DFT results

trigonal Al2CdSrSb (P3m1) was studied in PBEsol, where its lattice constant a equals 4.343 angstrom, its c-axis length equals 8.242 angstrom, its mass density equals 4.635 g/cm³, its average nearest-neighbor distance equals 2.812 angstrom and its average distance from Cd to its 4 nearest neighbors equals 2.669 angstrom.

Within PBE, phosphorus substituting for nitrogen (P_N) in wurtzite gallium(III) nitride (P63mc) (1 in every 18 substituted) is found to have a lattice constant a of 3.258 angstrom, a c-axis length of 5.315 angstrom, an average nearest-neighbor distance at the 4-coordinate dopant site of 2.232 angstrom and a change in cell volume per atom of 3.588 %.

Within r2SCAN, selenium substituting for arsenic (Se_As) (site 3 of 4) in orthorhombic Al5GaAs6 (Pmm2) (1 in every 24 substituted) is found to have a lattice constant a of 4.024 angstrom, a b of 12.03 angstrom, a c-axis length of 5.672 angstrom, an average nearest-neighbor distance at the 4-coordinate dopant site of 2.562 angstrom and a change in cell volume per atom of 0.100 %.

orthorhombic SiGe (Pmm2) was studied in PBE, where its lattice constant a equals 3.975 angstrom, its b equals 7.940 angstrom and its c-axis length equals 5.599 angstrom.

chalcopyrite NaPN2 was studied in PBEsol, where its lattice constant a equals 4.967 angstrom, its c-axis length equals 7.011 angstrom, its mass density equals 3.148 g/cm³, its average nearest-neighbor distance equals 1.833 angstrom and its average distance from P to its 4 nearest neighbors equals 1.644 angstrom. Experiment gives NaPN2 (I-42d) a = 4.972, c = 6.976 Å (diffraction).

rhombohedral VGe2Sb (R3m) was studied in PBEsol, where its lattice constant a equals 3.635 angstrom, its c-axis length equals 20.11 angstrom, its mass density equals 6.885 g/cm³, its average nearest-neighbor distance equals 2.574 angstrom and its minimum distance between any two atoms equals 2.521 angstrom.

GaAlNAs (P3m1) was studied in PBEsol, where its lattice constant a equals 3.566 angstrom, its c-axis length equals 5.990 angstrom, its mass density equals 4.674 g/cm³, its average nearest-neighbor distance equals 2.060 angstrom and its minimum distance between any two atoms equals 1.881 angstrom.

rhombohedral K2ClBr (R-3m) was studied in PBEsol, where its lattice constant a equals 4.522 angstrom and its c-axis length equals 22.21 angstrom.

CsCl-type LiAg was studied in r2SCAN, where its lattice constant a equals 3.127 angstrom, its mass density equals 6.234 g/cm³, its average nearest-neighbor distance equals 2.708 angstrom and its average distance from Li to its 8 nearest neighbors equals 2.708 angstrom. Measurements on it find a = 3.174 Å (cubic) and a density of 5.99 g/cm³ (CsCl type).

Within PBE, tetragonal Y2GaInN4 (P-42m) is found to have a lattice constant a of 5.086 angstrom and a c-axis length of 4.962 angstrom.

rhombohedral GeSb2Se4 (R3m) was studied in rVV10, where its lattice constant a equals 4.088 angstrom and its c-axis length equals 39.49 angstrom.

Within PBEsol, trigonal Cu5Pt (P-3m1) is found to have a lattice constant a of 2.615 angstrom, a c-axis length of 12.37 angstrom, a mass density of 11.62 g/cm³, an average nearest-neighbor distance of 2.521 angstrom and a minimum distance between any two atoms of 2.500 angstrom.

Within r2SCAN, monoclinic Hf3CN2 (P2/m) is found to have a lattice constant a of 5.579 angstrom, a b of 3.220 angstrom, a c-axis length of 7.885 angstrom and an angle β between the conventional lattice vectors a and c of 90.02 deg.

Vanadium substituting for molybdenum in rhombohedral MoWS4 (R3m) (1 in every 4 substituted) was studied in PBE+D3(BJ), where its lattice constant a equals 3.162 angstrom, its c-axis length equals 35.34 angstrom, its average nearest-neighbor distance at the 6-coordinate dopant site equals 2.348 angstrom and its change in cell volume per atom equals -1.498 %.

Aluminum substituting for mercury (Al_Hg) (site 3 of 3) in orthorhombic Hg4Ca3Sr3 (Amm2) (Al doping level: 12.5%) was studied in PBEsol, where its lattice constant a equals 4.434 angstrom, its b equals 12.18 angstrom, its c-axis length equals 11.95 angstrom, its average nearest-neighbor distance at the 9-coordinate dopant site equals 3.301 angstrom and its change in cell volume per atom equals 0.026 %.

rhombohedral mercuric selenide (R3m) (biaxially strained by -1.2% in the (111) plane) was studied in PBEsol, where its lattice constant a equals 4.294 angstrom and its c-axis length equals 10.74 angstrom.

Aluminum substituting for germanium (Al_Ge) in orthorhombic SnGeSiN4 (Imma) (1 in every 4 substituted) was studied in r2SCAN, where its lattice constant a equals 5.894 angstrom, its b equals 5.895 angstrom, its c-axis length equals 8.364 angstrom, its average nearest-neighbor distance at the 6-coordinate dopant site equals 2.006 angstrom and its change in cell volume per atom equals -0.291 %.

monoclinic Ta2LuYO8 (P2) was studied in PBE, where its lattice constant a equals 5.120 angstrom, its b equals 5.568 angstrom and its c-axis length equals 5.302 angstrom.

rhombohedral Bi2SnSe2Te2 (R3m) was studied in rev-vdW-DF2, where its lattice constant a equals 4.311 angstrom, its c-axis length equals 40.63 angstrom, its mass density equals 7.234 g/cm³, its average nearest-neighbor distance equals 2.983 angstrom and its mean interlayer spacing ⟨d⟩ equals 13.54 angstrom.

Within PBEsol, trigonal Sc5InN5Sb (P3m1) is found to have a lattice constant a of 3.518 angstrom and a c-axis length of 18.19 angstrom.

tetragonal VTiO4 (P-421m) was studied in PBE, where its lattice constant a equals 4.613 angstrom, its c-axis length equals 5.835 angstrom, its mass density equals 4.354 g/cm³, its average nearest-neighbor distance equals 1.903 angstrom and its minimum distance between any two atoms equals 1.881 angstrom.

Within PBEsol, cattierite (cobalt disulfide) is found to have a lattice constant a of 5.394 angstrom. Experimentally, it has a = 5.534 Å (298 K, precision X-ray powder diffraction).

Within PBEsol, MnP-type palladium monogermanide (Pnma) is found to have a lattice constant a of 5.765 angstrom, a b of 3.527 angstrom, a c-axis length of 6.222 angstrom, a mass density of 9.399 g/cm³, an average nearest-neighbor distance of 2.487 angstrom and an average distance from Ge to its 8 nearest neighbors of 2.657 angstrom. In the lab, PdGe (Pnma) shows a = 5.8, b = 3.5 Å (powder, X-ray diffraction, on the paper's own axes).

monoclinic TiHf2Se6 (C2/m) was studied in PBE+D3(BJ), where its lattice constant a equals 13.59 angstrom, its b equals 3.643 angstrom, its c-axis length equals 8.708 angstrom, its mass density equals 7.040 g/cm³, its average nearest-neighbor distance equals 2.606 angstrom and its angle β between the conventional lattice vectors a and c equals 105.9 deg.